DFT results

DFT-r2SCAN gives Nb2Ru3Ge2 [R3m] an enthalpy of formation of -0.46 eV/atom.
r²SCAN+rVV10 predicts that CsW₄Ni₂₀Cu₄Te₄ [#123] has an enthalpy of formation of -0.09 eV/atom.
DFT-r2SCAN gives CaPtIn₂ [#63] an enthalpy of formation of -0.82 eV/atom.
DFT-r2SCAN gives Pb7PdCr8O32 [P1] an enthalpy of formation of -1.69 eV/atom.
DFT-r2SCAN gives Ni₃Be [#139] an enthalpy of formation of -0.14 eV/atom.
DFT-r2SCAN predicts that CsFe₆Co₁₄As₆ [#164] has an enthalpy of formation of -0.05 eV/atom.
DFT-r2SCAN gives La6MoO12 [R-3] an enthalpy of formation of -3.45 eV/atom.
r²SCAN+rVV10 predicts that YMgAgAs₂ [#156] has an enthalpy of formation of -0.96 eV/atom.
DFT-r2SCAN gives plumbous oxide [#63] an enthalpy of formation of -1.22 eV/atom. In experiments on PbO (phase not stated), the formation enthalpy is -217.86 kJ/mol (298 K).
DFT-PBEsol predicts that IrGe [#62] has an enthalpy of formation of -0.33 eV/atom. In the lab, IrGe (Pnma) shows a formation enthalpy of -66.21 kJ/mol, or -0.3431 eV/atom (direct synthesis calorimetry).
r²SCAN+U+rVV10 predicts that LiBa₆CaLa₆NiW₆O₃₆ [#1] has an enthalpy of formation of -3.03 eV/atom.
r²SCAN+rVV10 predicts that Mg₁₀ZnO₁₀(OH)F [#160] has an enthalpy of formation of -2.85 eV/atom.
r²SCAN+rVV10 predicts that CsSc₃Te₄ [#164] has an enthalpy of formation of -1.42 eV/atom.
DFT-r2SCAN gives Gd₂MgHfO₆ [#73] an enthalpy of formation of -3.54 eV/atom.
DFT-r2SCAN predicts that CsCo24Ge26 [Pm] has an enthalpy of formation of -0.01 eV/atom.
DFT-r2SCAN predicts that Be₂GeSiN₄ [#121] has an enthalpy of formation of -1.08 eV/atom.
r²SCAN+rVV10 gives GeSi₂O₆ [#60] an enthalpy of formation of -2.54 eV/atom.
DFT-r2SCAN gives PdTi₄Te₈ [#164] an enthalpy of formation of -0.77 eV/atom.
r²SCAN+rVV10 predicts that Ta28HgTe4Se4 [I4/mmm] has an enthalpy of formation of -0.26 eV/atom.
r²SCANh gives NbCu₃Po₄ [#215] an enthalpy of formation of -0.19 eV/atom.
DFT-r2SCAN gives Ti₂TcPd₅ [#47] an enthalpy of formation of -0.49 eV/atom.
DFT-r2SCAN gives InMo3O6 [P1] an enthalpy of formation of -1.74 eV/atom.
DFT-r2SCAN predicts that Rh₃Pt₄As₄P₁₀ [#14] has an enthalpy of formation of -0.67 eV/atom.
DFT-r2SCAN predicts that Zr₃₃PdAu₁₁C₃₀ [#157] has an enthalpy of formation of -0.85 eV/atom.